Formula  Symmetry  Case  Functional  Calculated band gap Eg [eV]  measured
AlGaO2Cl2  Pmm2  on the lattice of AlInO2Cl2  HSE06+D3  5.44  -
YOBr  No. 129  lattice parameters set to LaOBr values  GW (G₀W₀@r²SCAN)  5.84  -
TiAgB  Cmcm  +2.4% biaxial strain in the (100) plane, other dimensions held  AM05  0.00  -
L12 Pd3Sn  No. 221  (110)-plane biaxial strain: +3%  DFT-PBEsol  0.00  -
La4Ti3O12  No. 148  +2.25% biaxial strain in (0001), no Poisson relaxation  DD-RSH-CAM  5.49  La4Ti3O12 (R-3): optical gap = 3.9 eV (at an unstated temperature, from a diffuse-reflectance Tauc plot, on a powder)
Ba2ReH7  No. 8  (001)-plane biaxial strain: +1.6%  LDA (VWN)  1.31  -
PbSi2Ge3  No. 44  -  sX-LDA  0.00  -
NbWSSe3  No. 156  (0001)-plane biaxial strain: +0.8%  r²SCAN+rVV10  0.00  -
MgLu3O  No. 221  (111)-plane biaxial strain: +3%  DFT-HSE06  0.00  -
AlSbO4  No. 13  lattice parameters set to AlVO4 values  DFT-r2SCAN  4.10  -
LiLa2AuO2S2  No. 115  -  HISS+SOC  2.75  -
ZrAs2O6F2  No. 164  lattice parameters set to ZrP2O6F2 values  M06  7.07  -
ordered MgSnP1.5As0.5  No. 5  (001)-plane biaxial strain: +0.75%  DFT-HSE06  1.85  -
MnFe2  No. 63  (100)-plane biaxial strain: +2.4%  mBEEF  0.00  -
Ti3Mo3PtAl  No. 146  -  rev-vdW-DF2  0.00  -
YAgS2  No. 113  lattice parameters set to YAgSe2 values  rev-vdW-DF2  1.20  -
ZnN6  No. 14  (100)-plane biaxial strain: +0.5%  HSE12s  5.09  -
NaLi3TiS4  No. 215  -  TPSS  2.84  -
Ca2InSbO6  C2/m  -1.6% biaxial strain in the (100) plane  optPBE-vdW  1.98  unstrained Ca2InSbO6 (P21/c): band gap = 4.5 eV (powder, diffuse reflectance)
NaBa2SbO  No. 123  -  DFT-HSE06  0.41  -
BiTeCl  No. 186  -  r²SCAN+D3(BJ)  1.53  band gap = 0.7 eV (polar hexagonal layered, optical spectroscopy)
Co5Pd  No. 164  10 GPa  DFT-r2SCAN  0.00  -
In4BSb5  No. 44  (001)-plane biaxial strain: +1%  HSE03  0.00  -
NbTaS3Te  P3m1  on the lattice of NbVS3Te  HSE06+D3(BJ)  0.00  -